ScPt2Al (Fm-3m) was studied in r2SCAN, where its V/N equals 16.0 Å^3/atom.

LaFeGe<sub>3</sub> (I4mm, tetragonal) was studied in LDA, where its V/N equals 17.8 Å^3/atom. In experiments on LaFeGe3 (I4mm), the volume is 19.01 Å³/atom (295 K, diffraction).

Within r2SCAN+rVV10, CrW<sub>3</sub>O<sub>12</sub> (P1, triclinic) (no spin) is found to have a V/N of 12.2 Å^3/atom.

Within PBE, Zr6Au2O (I4/mmm) is found to have a V/N of 19.4 Å^3/atom.

Within r2SCAN, ZrNi<sub>2</sub>Si<sub>2</sub> (I4/mmm, tetragonal) is found to have a V/N of 13.6 Å^3/atom. As measured, ZrNi2Si2 (I4/mmm) has a volume of 13.61 Å³/atom (diffraction).

Ir2YLu (Fm-3m, no. 225) was studied in r2SCAN, where its V/N equals 19.2 Å^3/atom.

EuRu2P2 (I4/mmm) was studied in r2SCAN, where its V/N equals 17.4 Å^3/atom.

LaNi (Pm-3m, cubic) was studied in r2SCAN, where its V/N equals 22.0 Å^3/atom.

Sc<sub>3</sub>AgO (Pm-3m, cubic) was studied in r2SCAN, where its V/N equals 16.9 Å^3/atom.

SrCa<sub>2</sub>Pd (Cmcm, orthorhombic) was studied in r2SCAN, where its V/N equals 34.0 Å^3/atom.

Within r2SCAN, AcThB<sub>2</sub>C<sub>2</sub> (C2/m, monoclinic) is found to have a V/N of 17.0 Å^3/atom.

Within r2SCAN, Cu3FeSe4 (P-43m) is found to have a V/N of 21.1 Å^3/atom.

Within r2SCAN+rVV10, ZnTiSb<sub>2</sub>O<sub>6</sub> (R3, rhombohedral) is found to have a V/N of 15.0 Å^3/atom.

Na<sub>3</sub>PO<sub>4</sub> (R3c, rhombohedral) was studied in r2SCAN, where its V/N equals 12.2 Å^3/atom.

BaPb<sub>2</sub>Tm<sub>6</sub>S<sub>12</sub> (P-6, hexagonal) was studied in r2SCAN, where its V/N equals 24.4 Å^3/atom.

Within r2SCAN, NaAlSi (P4/nmm) is found to have a V/N of 20.6 Å^3/atom. Measurements on it find a volume of 21.03 Å³/atom (diffraction).

Hf<sub>2</sub>N<sub>2</sub>Po (P-3m1, trigonal) was studied in r2SCAN+rVV10, where its V/N equals 16.8 Å^3/atom.

Within r2SCAN+D4, CdI (P-3m1, trigonal) is found to have a V/N of 37.9 Å^3/atom.

Ac<sub>2</sub>Ni<sub>2</sub>Hg (Cmmm, orthorhombic) was studied in r2SCAN+rVV10, where its V/N equals 24.6 Å^3/atom.

LiBeP (P4/nmm, tetragonal) was studied in r2SCAN+rVV10, where its V/N equals 12.9 Å^3/atom. As measured, LiBeP (P4/nmm) has a volume of 13.15 Å³/atom (diffraction).

Within r2SCAN, SmCdSn (I4/mmm, tetragonal) is found to have a V/N of 26.2 Å^3/atom.

YSnSbO6 (P312) was studied in r2SCAN, where its V/N equals 13.1 Å^3/atom.

Os<sub>4</sub>AlSi<sub>3</sub> (I4/mmm, tetragonal) was studied in r2SCAN, where its V/N equals 12.8 Å^3/atom.

Within PBE, La<sub>2</sub>AlGe (Pmmn, orthorhombic) is found to have a V/N of 28.1 Å^3/atom.